Computed values

| formula | space group | system | functional | remark | calculated E_g^dir [eV] | lab value |
|---|---|---|---|---|---|---|
| AgAlO2 | Pna2_1 | - | GW (G0W0 from PBEsol) | - | 2.382 | - |
| Zr2Se3Te | Cc | 2D slab, 1 monolayer | r2SCAN+D3(BJ) | - | 0.504 | - |
| YScN2 | I4_1/amd | (001) face, d_slab = 11.6 Å | MS2 | - | 0.380 | - |
| In3GaP3Sb | Amm2 | (010) face, d_slab = 20.9 Å | HISS | - | 1.014 | - |
| Ag2SnTiS4 | Pmn2_1 | (010) face, d_slab = 13.1 Å | r2SCAN+D3(BJ) | - | 1.346 | - |
| La2LuScO6 | P3m1 | (11-20) face, d_slab = 3.7 Å | SOGGA | - | 2.639 | - |
| NbVO5 | P2_1/m | - | r2SCAN+D3(BJ) | - | 2.375 | - |
| Rb2TiCl4Br2 | I4/mmm | (100) face, d_slab = 3.6 Å | DFT-HSE06 | - | 3.308 | - |
| Bi2STeI2 | Pm | - | GW (G0W0 from PBEsol) | - | 2.169 | - |
| SrAg2GeS4 | I222 | (001) surface, 11.4 Å film | DFT-HSE06 | - | 2.083 | - |
| CaAgBi | P6_3mc | - | DFT-HSE06 | doubtful: the gap is so narrow that the bands may be crossed or inverted | 0.160 | - |
| Sr2OTe | Cmcm | - | TASK | - | 3.226 | - |
| Mg2Cd2HgTe5 | Imm2 | (100) surface, 9.2 Å film | WC | - | 1.622 | - |
| RbAgF2 | R-3m | (10-10) surface, 7.1 Å film | DFT-PBEsol | - | 2.027 | - |
| LiC2HO2 | P-1 | (010) face, d_slab = 4.7 Å | DFT-PBEsol | - | 2.974 | - |
| CsNa2TaS4 | I-42m | (100) face, d_slab = 14.4 Å | DFT (LDA) | - | 2.219 | - |
| CoPTe | Pca21 | (010) surface, 17.4 Å film | TM | - | 0.571 | - |
| AgSbS2 | P2/c | (001) face, d_slab = 10.8 Å | mTASK | - | 2.205 | bulk AgSbS2 (miargyrite, monoclinic, Cc): band gap = 1.72 eV (powder, diffuse reflectance spectroscopy) |
| ZrSn2S2Se4 | C2/m | 2D slab, 2 layers thick | r2SCAN+rVV10 | - | 1.022 | - |
| RbHgF2Br | P2_1/m | (010) face, d_slab = 7.3 Å | DFT (LDA) | - | 2.473 | - |
| rhombohedral InSe | - | 2D slab, 1 monolayer | GW (G0W0 from r2SCAN) | - | 3.184 | bulk InSe (rhombohedral, R3m): smallest direct gap = 1.35 eV |
| La2OS2 | Cmc21 | (010) surface, 15.3 Å film | HISS+SOC | - | 3.451 | - |
| RbAuSeS2 | C2/c | (100) face, d_slab = 12.1 Å | sX-LDA | doubtful: the cells may differ in a second way, such as a distortion that only some of them made, so their differences needn't come from the stated change | 2.215 | - |
| GeSbTe3 | R-3 | 2D slab, 1 monolayer | r2SCAN+D3(BJ) | - | 1.415 | - |
| BeCu2Br4 | I-42m | (100) surface, 14.0 Å film | DFT-HSE06 | - | 3.836 | - |
| Sr2Sb2Te | I4/mmm | (101) face, d_slab = 8.3 Å | DFT-HSE06 | - | 0.580 | - |
| Sr2CaO3 | P-3m1 | (10-10) face, d_slab = 6.1 Å | DFT-PBEsol | - | 1.581 | - |
| TiSn2S6 | R-3 | - | HSE06+D3 | - | 1.405 | - |
| KTlCdSnTe4 | I222 | (010) face, d_slab = 8.4 Å | DFT-HSE06 | - | 2.228 | - |
| In5PAs2Sb2 | I-4m2 | (100) face, d_slab = 6.6 Å | DFT-HSE06 | - | 1.140 | - |
| MgZnTe2 | I-42d | - | MS-PBEl | - | 2.201 | - |
| HgZnTe2 | Pmn21 | (100) surface, 6.6 Å film | DFT-PBEsol | - | 1.209 | - |